crystal & symmetry & case & functional & remark & result & observed \\
\hline
orthorhombic Cd2NbSbO7 & Imma & - & r²SCAN & - & magnetic moment 0.00 μB/atom & - \\
triclinic Zr16N17 & P-1 & (104) slab & r²SCAN & - & Ead (intact H2O, r2SCAN) -0.95 eV & - \\
tetragonal ordered Ba0.5Sr0.5F2 & P4/mmm & - & r²SCAN & - & compression modulus 67 GPa & - \\
rhombohedral CaHf31C16N16 & R3m & - & r²SCAN & - & volume 12.1 A^3/atom & - \\
tetragonal Ag20Bi3RuF32 & I-4 & - & r²SCAN & with spin-orbit coupling & ΔE vs. competing phases 31 meV per atom & - \\
Y2Cu2O5 & Pm & - & r2SCAN+U & - & magnetic moment 0.00 μB/atom & - \\
orthorhombic HgBe3Te4 & Pmn21 & interstitial hydrogen (H_i) & r2SCAN+rVV10, against HSE06's band edges & - & min(ET − EV, EC − ET) for the deepest defect level 0.74 eV; donor energy level below the bottom of the conduction band 1.12 eV; EA − EV 0.74 eV; ΔE_form(H_i, q = +1) at the VBM 1.42 eV & - \\
trigonal V2C & P-3m1 & - & r²SCAN & - & volume 10.8 A^3/atom & V2C (Pbcn): volume 10.99 Å³/atom (diffraction) \\
monoclinic Al8SnO14 & C2/m & (100) slab, on: cation & r²SCAN & - & cation-site H2O adsorption energy -0.81 eV; cation-site NH3 adsorption energy -1.06 eV; cation-site adsorption energy of H2O relative to that of NH3 0.24 eV & - \\
monoclinic Ag16In7Ga8MoTe16Se16 & P2 & - & r2SCAN+rVV10 & the magnetic order is undecided & max. atomic moment 0.67 μB; saturation magnetization 0.01 T; lowest energy among non-FM spin configurations, referenced to FM 0.0 meV per magnetic atom & - \\
monoclinic CaAlSiN3 & Cc & - & an estimate of Ce³⁺'s light (r2SCAN+U ΔSCF and a learned potential's force constants, scaled to measurement) & - & estimated Ce³⁺ 5d→4f emission energy 2.31 eV & - \\
hexagonal Ni2AlSi & P63/mmc & (0001) slab, no spin & r²SCAN & - & γ_surf 1.83 J/m^2 & - \\
monoclinic LuWN3 & C2/c & - & HSE & - & calculated band gap Eg 3.18 eV & - \\
cubic Ca2PdAu & Fm-3m & - & r²SCAN & - & volume 22.6 A^3/atom & - \\
cubic Nb3Bi & Pm-3n & interstitial oxygen (O_i) & r²SCAN & - & ΔM_tot of the cell on adding one O atom 0.00 μB & - \\
tetragonal DyRh2B2 & I4/mmm & (116) slab & r²SCAN & - & γ_surf 1.85 J/m^2 & - \\
LaInPb6 & Fm-3m & - & r²SCAN & - & crystallographic density Dx 10.22 g/cm³; ΔE vs. competing phases 42 meV per atom; cohesive energy of the solid 3.15 eV per atom; total DOS at the Fermi energy 0.64 per eV per atom & - \\
monoclinic AgPd7O12 & P2/m & - & r²SCAN & - & magnetic moment 0.03 μB/atom & - \\
rhombohedral Ni3Se8 & R-3 & - & r²SCAN & the magnetic order is undecided & max. atomic moment 1.01 μB; saturation magnetization 0.05 T; absolute value of the spin polarization at EF 40 %; lowest energy among non-FM spin configurations, referenced to FM -45 meV per magnetic atom & - \\
hexagonal CoAlO3 & P63/mmc & no spin & r²SCAN & - & E_f -2.25 eV per atom & - \\
rhombohedral Lu6Zr13N20 & R-3m & - & r²SCAN & - & E_f -1.92 eV per atom & - \\
hexagonal VW3C4 & P63/mmc & - & GGA-PBEsol & - & compression modulus 385 GPa & - \\
Ag2MgSiSe3S & Cm & - & a search for surface states (r2SCAN) & - & calculated extent of unoccupied surface states into the band gap 0.00 eV; calculated intrusion of filled surface bands into the bulk gap 0.00 eV; calculated energy range of the band gap covered by surface states 0.00 eV & - \\
orthorhombic Nb4PtZn2 & Cmmm & (111) slab & r²SCAN & - & γ_surf 2.33 J/m^2 & - \\